{"formula": "CuC10N4H4S4Cl2", "sg": "P-1", "xc": "HSE06", "calculated band gap [eV]": 1.41}
{"formula": "ZnICl", "sg": "Cmmm", "xc": "r²SCAN+rVV10", "calculated band gap [eV]": 3.54}
{"formula": "C4H6CuN3", "sg": "I-42d", "xc": "HSE06", "calculated band gap [eV]": 3.69}
{"formula": "K7CaY2B15O30", "sg": "R32", "xc": "HSE06", "calculated band gap [eV]": 6.15}
{"formula": "Cu2HfSe3", "sg": "P21/m", "xc": "HSE06", "calculated band gap [eV]": 1.11}
{"formula": "Ag2GaAlO4", "sg": "I-4", "xc": "HSE06", "calculated band gap [eV]": 2.00}
{"formula": "C12H8CdN2O4S", "sg": "P-421m", "xc": "HSE06", "calculated band gap [eV]": 3.28}
{"formula": "CaCd3O4", "sg": "Cmmm", "xc": "HSE06", "calculated band gap [eV]": 1.59}
{"formula": "Gd4Zr3O12", "sg": "P-1", "xc": "HSE06", "calculated band gap [eV]": 5.74}
{"formula": "Ca3IrO6", "sg": "R-3", "xc": "HSE06", "calculated band gap [eV]": 2.25}
{"formula": "Na2Cu2MnSe4", "sg": "C2/m", "xc": "r2SCAN", "calculated band gap [eV]": 0.00}
{"formula": "Cs3Au2O4", "sg": "C2", "xc": "HSE06", "calculated band gap [eV]": 2.89}
{"formula": "Mg4Pt3Au", "sg": "P4/mmm", "xc": "r2SCAN", "calculated band gap [eV]": 0.00}
{"formula": "Ga2TeS4", "sg": "I4/m", "xc": "GW (G₀W₀@r²SCAN)", "calculated band gap [eV]": 2.90}
{"formula": "NaAg2SbS4", "sg": "I-42m", "xc": "HSE06", "calculated band gap [eV]": 1.84}
{"formula": "HoCu3Fe4O12", "sg": "Im-3", "xc": "HSE06", "remark": "4f levels left out", "calculated band gap [eV]": 2.05}
{"formula": "AgHg2AlS4", "sg": "I-42m", "xc": "r2SCAN", "calculated band gap [eV]": 0.87}
{"formula": "Rb3VO3Se", "sg": "P21/m", "xc": "HSE06", "calculated band gap [eV]": 3.99}
{"formula": "Na2BaSnTe4", "sg": "I-42m", "xc": "HSE06", "calculated band gap [eV]": 1.13}
{"formula": "Ta2W2O11", "sg": "C2", "xc": "HSE06", "calculated band gap [eV]": 3.55}
{"formula": "Sc5MnCu4", "sg": "P4/mmm", "xc": "r2SCAN", "calculated band gap [eV]": 0.00}
{"formula": "ZnNb6S8", "sg": "P-3", "xc": "r2SCAN", "calculated band gap [eV]": 0.00}
{"formula": "AgMg(SO4)2", "sg": "P-1", "xc": "HSE06", "calculated band gap [eV]": 1.45}
{"formula": "LiBaGaN2", "sg": "C2/m", "xc": "HSE06", "calculated band gap [eV]": 1.82}
{"formula": "Zr6IrPt", "sg": "I4/mmm", "xc": "r2SCAN", "calculated band gap [eV]": 0.00}
{"formula": "Be2SnGeP4", "sg": "I-4", "xc": "HSE06", "calculated band gap [eV]": 1.62}
{"formula": "Co2CrGe", "sg": "P4/mmm", "xc": "HSE06", "calculated band gap [eV]": 0.00}
{"formula": "LaPd2Pt3", "sg": "P6/mmm", "xc": "r2SCAN", "calculated band gap [eV]": 0.00}
{"formula": "Ba2Zn2SnSi", "sg": "P-6m2", "xc": "HSE06", "calculated band gap [eV]": 0.00}
{"formula": "BaAuP", "sg": "Cmcm", "xc": "HSE06", "calculated band gap [eV]": 0.22}
{"formula": "La5Ti4O15", "sg": "P21/c", "xc": "HSE06", "calculated band gap [eV]": 0.53}
{"formula": "CaSnN2", "sg": "I-42d", "xc": "HSE06", "calculated band gap [eV]": 2.31, "expt.": "CaSnN2 (R-3m): band gap = 2.3 eV (UV-vis diffuse reflectance)"}